1. tetragonal GdAgOSe [P4/nmm, No. 129], +3% biaxial strain parallel to (001): r2SCAN meta-GGA magnetic moment 1.8 μB/atom
2. tetragonal RuNi2Pt2Pd [P4/mmm, No. 123]: HSEsol magnetic moment 0.5 μB/atom
3. hexagonal MnPdP [P-62m, No. 189], two-up, one-down spin sequence: r2SCAN meta-GGA magnetic moment 0.4 μB/atom
4. cubic Rb2CoF6 [Fm-3m, No. 225], uniaxial [001] strain of -3.6%: r2SCAN meta-GGA magnetic moment 0.6 μB/atom
5. tetragonal Na2Fe2OSe2 [I4/mmm, No. 139], parallel magnetic moments: r2SCAN meta-GGA magnetic moment 1.1 μB/atom
6. orthorhombic Sc2MnCuSn4 [Amm2, No. 38]: WC magnetic moment 0.3 μB/atom
7. tetragonal Na2MnSiSe4 [P-4, No. 81], +1% biaxial strain parallel to (100): HSE12 magnetic moment 0.0 μB/atom
8. cubic HfTiBr6 [Fm-3m, No. 225]: r2SCAN meta-GGA (remark: not the ground state) magnetic moment 0.2 μB/atom
9. Sr2IrInO6 [C2/m], +1.5% biaxial strain in the (001) plane: HSE06 hybrid DFT magnetic moment 0.2 μB/atom
10. orthorhombic EuCd [Pnma, No. 62]: HSE12s (remark: doubtful: it relaxed to a cell whose proportions differ from the given one's by over 8%) magnetic moment 3.8 μB/atom
11. tetragonal LaCrO4 [I4_1/a, No. 88], at the lattice parameters of LaMoO4: r2SCAN meta-GGA magnetic moment 0.2 μB/atom
12. tetragonal FeMnPt3Ni [P4mm, No. 99]: r2SCAN meta-GGA (remark: not the ground state) magnetic moment 1.5 μB/atom
13. rhombohedral Co3Sn2S2 [R-3m, No. 166], -1.5% biaxial strain parallel to (10-10): DFT (PBEsol) (remark: doubtful: the smearing may have much effect on the result) magnetic moment 0.1 μB/atom; vs expt.: unstrained Co3Sn2S2 (R-3m): saturation moment per atom 0.1314 μB (single crystal, magnetisation)
14. orthorhombic MnFe3Co2Ni2 [Amm2, No. 38], pressurized to 5 GPa: DFT (PBEsol) (remark: doubtful) magnetic moment 1.1 μB/atom
15. tetragonal MnRu4Si3 [I4/mmm, No. 139], at the lattice parameters of MnRu4Ge3: HSE06 hybrid DFT magnetic moment 0.0 μB/atom
16. orthorhombic MnPd3Ag4 [Immm, No. 71], ferromagnetic configuration: r2SCAN meta-GGA magnetic moment 0.6 μB/atom
17. PtRhCo8 [P4/m], +1% biaxial strain in the (001) plane: r2SCAN meta-GGA magnetic moment 1.7 μB/atom
18. cubic WCo3 [Pm-3n, No. 223]: TPSS magnetic moment 0.7 μB/atom
19. trigonal CuMoF6 [P-3, No. 147]: WC magnetic moment 0.3 μB/atom
20. KYFeCl6 [P312]: PBEsol+SOC magnetic moment 0.4 μB/atom
21. CeP5 [P21/m]: BEEF-vdW magnetic moment 0.2 μB/atom
22. hexagonal NpP [P-6m2, No. 187]: PBEsol+SOC magnetic moment 1.7 μB/atom
23. trigonal Na2MnF6 [P-31m, No. 162], antiferromagnetic order between adjacent (10-10) planes: DFT-LDA magnetic moment 0.0 μB/atom
24. orthorhombic UIrSi2 [Immm, No. 71]: r2SCAN meta-GGA magnetic moment 0.5 μB/atom